DFT results

## Co2HfSi2 in I4/mmm, no. 139
PBEsol+DMFT results
largest screened d-shell local moment in the paramagnetic phase: 0.121 μ_B
largest instantaneous d-shell magnetic moment: 1.347 μ_B
m*/m_band: 1.233

## Ge2MgSe2Te in Immm
r²SCAN results
harmonic mean of the directional hole effective masses: 0.110 m0

## La2NiSn in R3m, no. 160
HSE results
wavenumber of the lowest-lying optical phonon at the Brillouin zone centre (negative if imaginary): 80.28 1/cm

## Ba3Mg3Sb2AsH3 in R3, no. 146
LDA+SOC results
calculated lowest direct band-gap energy E_dir: 1.904 eV

## AgCd2GaTe4 in I-42m, no. 121, +0.5% (001) biaxial strain
HSE results
wavenumber of the lowest-lying optical phonon at the Brillouin zone centre (negative if imaginary): 35.38 1/cm

## ScNiAs in F-43m, no. 216, -1.5% (001) biaxial strain
r²SCAN results
E_strained − E_unstrained: 5.970 meV per atom
mean in-plane stress σ_∥ (positive = tensile): -3.839 GPa

## CaHfIrAl in F-43m
RPA@r²SCAN results
E_form: -0.43 eV atom⁻¹

## Ba2ZnGe in Amm2, no. 38
MACE-MPA-0 (machine-learned potential) results
K_0: 26 GPa

## Rb2PbGeBr6 in R-3, no. 148, at p = 3 GPa
optB88-vdW results
V/N: 32.5 Å³/atom

## LiO (lithium peroxide) in P4_2/mnm, no. 136, uniaxial strain ε = +1.6% along [100]
HLE17 results
calculated lowest direct band-gap energy E_dir: 3.787 eV
measured: unstrained LiO (P63/mmc): optical gap 3.0 eV (powder, 295 K, UV/Vis diffuse reflectance)

## Y2C in P63/mmc
GGA-PBEsol results
N(E) within ~0.2 eV of E_F: 1.020 states/eV per atom
ΔE (vs. R-3m phase): 37.22 meV per atom

## La2Rh3Ge in R-3m
rSCAN results
remark: doubtful: it includes the strain energy of another functional's geometry
E_form: -0.88 eV atom⁻¹

## F (fluorine) in I4/m, no. 87, at p = 1 GPa
rVV10 results
V/N: 13.9 Å³/atom

## BaIn2Te2Se2 in C2, no. 5
HSE results
E_form: -1.05 eV atom⁻¹

## V6Pd2CuAu in Amm2, no. 38, -3% strain along the [001] axis, no transverse cell relaxation
GGA-PBEsol results
N(E) within ~0.2 eV of E_F: 0.830 states/eV per atom
E_strained − E_unstrained: 9.161 meV per atom
axial stress under uniaxial loading (tensile positive): -7.778 GPa

## Pb2Zn2S3Te in Pm, no. 6, fixed Pb2Cd2S3Te cell
r²SCAN results
wavenumber of the lowest-lying optical phonon at the Brillouin zone centre (negative if imaginary): 32.30 1/cm